Calculated properties

Task: estimate the PW91 result for an ultrathin sheet of NiO2 (under an in-plane biaxial strain of +3%).
Answer: lowest optical phonon at the zone centre (negative if imaginary) 459.6 cm⁻¹

Q: What does HSE06@PBE give for WMoS2Te2 in P3m1 (+1.6% uniaxial strain along [1-100], other dimensions held)?
A: The computed smallest direct gap is 1.782 eV.

Task: estimate the MACE-MPA-0 (machine-learned potential) result for PtCo4Ge in P-6m2.
Answer: formation energy 0.0 eV/atom

Q: What does PBEsol give for ZrCa2GeO6 in Amm2 (remark: without LO-TO splitting)?
A: The highest zone-center phonon frequency is 813 cm-1.

Q: What does PBE+D3(BJ) give for CuAuBr2 in P-4m2?
A: The formation energy is -0.1 eV/atom.

Q: What does B3LYP give for pyrite-type RuTe2 (ε_biax = +3% in the (001) plane) (remark: doubtful: the step to a band edge, which was taken from another method's bands, may not hold here)?
A: The computed band gap is 1.4 eV.
In the lab, unstrained RuTe2 (Pa-3) shows a band gap of 0.39 eV (single crystal, optical absorption).

Q: What does optB88-vdW give for VSeTe in R3m?
A: The net magnetic moment is 0.3 μB/atom.

Q: What does PBE give for GeTi2O6 in C2?
A: The density is 2.673 g/cm³, the mean distance to the nearest neighbour is 1.784 Å, the lattice constant a is 9.521 Å, the lattice constant b is 5.660 Å, the lattice constant c is 6.098 Å and the β of the conventional cell is 91.45 °.

Q: What does MACE-MPA-0+D3(BJ) (machine-learned potential) give for Al3GaZn2O8 in Cm (ε_biax = -0.75% in the (001) plane)?
A: The volume is 10 Å³/atom.

Task: estimate the PET-OMAD-S (machine-learned potential) result for PbCoNb in F-43m ((110) biaxial strain, ε_∥ = +4.5%, ε_⊥ = 0) (remark: without LO-TO splitting).
Answer: highest zone-center phonon frequency 203 cm-1

Task: estimate the PBEsol result for Sn3PtS7Se in R3m (+1% uniaxial strain along [0001]).
Answer: lowest optical phonon at the zone centre (negative if imaginary) 63.35 cm⁻¹

Q: What does LDA give for Ti2ZrPb3O9 in Cm?
A: The lowest optical phonon at the zone centre (negative if imaginary) is 37.51 cm⁻¹.